Simulation summary

## Ti₂HfCN₂ in P3m1, #156, zirconium at the hafnium position (Zr_{Hf}), 1 in every 4 substituted
PET-MAD-S 1.6 (machine-learned potential) results
substitution energy: 0.18 eV

## Sb₄S₃Se₃ in Pm, #6, neutral native sulfur interstitial (Sᵢ), supercell of 40 atoms
HSE06@PBE results
computed widest gap near the Fermi level: 1.506 eV
computed gap between filled and empty levels: 1.506 eV
measured: Sb4S3Se3 (alloy, Pnma): band gap = 1.33 eV (nanostructure, optical absorption)